Task: estimate the PET-OMat-S (machine-learned potential) result for a neutral Al antisite on the Cr site (AlCr) in CrAl in #74 (36-atom cell, Al-rich).
Answer: formation energy 0.17 eV

Q: What does LDA give for an atomically thin sheet of orthorhombic SiP2 in #62 (2 layers)?
A: The calculated smallest direct gap is 1.243 eV.
When bulk SiP2 (orthorhombic layered, Pnma) is measured, the smallest direct gap is 2.26 eV (polarisation-resolved reflectance contrast).

Task: estimate the r2SCAN+rVV10+SOC result for the (10-10) surface of Ti6ZnTe2 in P-62m (6.1 Å film).
Answer: density of states within about 0.2 eV of the Fermi level 1.568 states/eV per atom

Task: estimate the r2SCAN result for CaZnIn in #62.
Answer: density of states within about 0.4 eV of the Fermi level 0.383 states/eV per atom

Task: estimate the MS0 result for the InGa2Al2P5(010) surface in #8 (7.8 Å film).
Answer: calculated band gap 1.80 eV

Q: What does HSE06 give for a P substitutional on Se (PSe) in La2Se3 in #167 (8.33% P)?
A: The lattice constant a is 7.624 Å, the lattice constant c is 19.94 Å, the mean distance from the doped site to its 4 nearest neighbours is 3.005 Å and the change in volume per atom is -0.079 %.

Task: estimate the r2SCAN result for a neutral B antisite on the P site (BP) (site 3 of 6) in Ga2B2P3Sb in #1 (32-atom cell) (remark: doubtful: the result may have an error that comes from the set-up or the analysis).
Answer: mean outward shift of the defect site's first shell of neighbours -0.178 Å

Task: estimate the r2SCAN+rVV10 result for a Mo substitutional on Mg (MoMg) in ilmenite-type MgGeO3 (1 in 8) (remark: doubtful: differences from other cells or methods may come from unequal k-meshes, smearings or other settings).
Answer: largest spin moment on one atom 1.443 μB

Q: What does SevenNet-0 (machine-learned potential) give for TaRuCoZn in #216?
A: The shear modulus (Hill average) is 38.07 GPa, the Young's modulus (Hill average) is 107.5 GPa, the elastic constant C11 is 236.5 GPa, the elastic constant C12 is 187.8 GPa, the elastic constant C44 is 51.31 GPa and the Poisson's ratio (Hill average) is 0.412.

Task: estimate the PET-OMAD-S (machine-learned potential) result for Nb2WTiC4 in #160 (remark: without LO-TO splitting).
Answer: highest zone-center phonon frequency 691 cm-1

Q: What does AM05 give for a Cu substitutional on Ni (CuNi) in SrRuNiSi2 in #119 (1 in 5)?
A: The density of states within about 0.4 eV of the Fermi level is 0.488 states/eV per atom.

Task: estimate the r2SCAN result for Sr4N2FBr in C2/m.
Answer: volume 21.7 Å³/atom

Task: estimate the WC result for the WMn2Si(110) surface in #225 (4.1 Å film).
Answer: work function 4.65 eV

Task: estimate the r2SCAN result for a neutral Bi vacancy defect (VBi) in RbGaBiH in #156 (36-atom cell, from the pure elements) (remark: doubtful).
Answer: formation energy 2.51 eV

Q: What does r2SCAN give for the Sc3BiTe2(110) surface in #139 (11.7 Å film)?
A: The mean distance to the nearest neighbour is 2.900 Å, the distance between the film's outermost nuclei is 9.642 Å and the shortest distance between two atoms is 2.832 Å.

Task: estimate the r2SCAN result for neutral interstitial Ba (Ba(i)) in Ba4CaAl5Sn in #187 (33-atom cell).
Answer: largest shift of a host atom 2.119 Å

Task: estimate the PBEsol result for neutral interstitial Cl (Cl(i)) in Sr3AsClBr2 in #123 (28-atom cell, from the pure elements).
Answer: formation energy -1.29 eV

Task: estimate the HISS result for a Hf substitutional on Zr (HfZr) in ZrPd4Al3 in #166 (1 in 4).
Answer: density of states within about 0.4 eV of the Fermi level 0.346 states/eV per atom

Q: What does PBEsol give for the (11-20) surface of Ba2Pd6GaAl in R-3 (6.6 Å film)?
A: The density of states within about 0.2 eV of the Fermi level is 0.473 states/eV per atom.

Task: estimate the PBEsol result for NbNi2 in Cmcm.
Answer: density of states within about 0.2 eV of the Fermi level 0.700 states/eV per atom, shear modulus (Hill average) 64.84 GPa, Young's modulus (Hill average) 176.9 GPa, Poisson's ratio (Hill average) 0.364, longitudinal speed of sound in a polycrystal 5.773 km/s and transverse speed of sound in a polycrystal 2.669 km/s

Q: What does rev-vdW-DF2 give for a Bi substitutional on Hf (BiHf) in HfZrTiTe6 in #156 (1 in 4)?
A: The density of states within about 0.4 eV of the Fermi level is 0.411 states/eV per atom.

Task: estimate the rev-vdW-DF2 result for a neutral Ge-on-Hf antisite in HfGe2 in Cmcm (30-atom cell, Hf-rich) (remark: doubtful: it includes the strain energy of another functional's geometry).
Answer: formation energy 4.11 eV

Task: estimate the HSE06 result for Sr5CaSSe3Te2 in #8.
Answer: volume 31.8 Å³/atom

Task: estimate the r2SCAN result for TaFe2Pb3O9 in P-3m1.
Answer: lattice constant a 5.588 Å and lattice constant c 6.877 Å